Compound	Space group	Case	experimental value	Method	Result
LiSnCl3	R3c	-	-	r2SCAN+rVV10	hole polaron level above the VBM 2.19 eV; energy gain upon hole self-trapping 1.004 eV
SmCdGa	No. 189	-	-	r2SCAN	V/N 22.9 Å3/atom
wurtz-stannite Li2CdGeO4	-	(010) surface plane	-	r2SCAN+rVV10	electron affinity (semilocal DFT) 3.53 eV; semi-local DFT ionization potential (IP) 6.59 eV
SrGeSe2	No. 26	-	-	HSE06	calculated Eg 1.18 eV
ordered ZnTe0.8Se0.2	No. 156	Cl_i	-	r2SCAN+rVV10	effective volume of one added chlorine atom 18.9 Å3; M_tot(host cell + one Cl atom) − M_tot(host cell) 0.00 μB
Sr6ZrO8	No. 225	-	-	r2SCAN+rVV10	density 4.79 g/cm³; ΔE vs. competing phases 30 meV/atom; cohesive energy of the solid 5.91 eV per atom
NpSn3	No. 221	-	-	r2SCAN	enthalpy of formation -0.34 eV per atom
Zr32GeTe31	Cm	-	-	r2SCAN	density 7.31 g/cm³; ΔE vs. competing phases 38 meV/atom; cohesive energy of the solid 5.00 eV per atom; density of states at the Fermi level 0.33 per eV per atom
Tl2ZrO3	No. 11	-	-	r2SCAN, over all directions	electron effective mass m* 0.31 mₑ
Y4SiC2	No. 63	(130) surface plane	-	r2SCAN+rVV10	surface energy per unit area 1.19 J m⁻²
Sr2Zn2As3	No. 12	-	-	r2SCAN	magnetization M 0.00 μB per atom
orthorhombic perovskite KCaCl3	-	-	-	r2SCAN+rVV10	magnetization M 0.00 μB per atom
Ga4As3Se	No. 121	-	-	r2SCAN+rVV10, for its lowest face	surface formation energy per unit area 0.40 J m⁻²; surface ionization energy 5.05 eV
CdC4N2H10Cl4F6	No. 15	-	volume 12.88 Å³/atom (293 K, diffraction)	r2SCAN+rVV10	V/N 11.9 Å3/atom
Na2SiP2	No. 72	(010) surface plane	-	r2SCAN	ionization potential 3.50 eV
Y16Hf8ON23	No. 71	spin-restricted	-	r2SCAN	calculated Eg 0.00 eV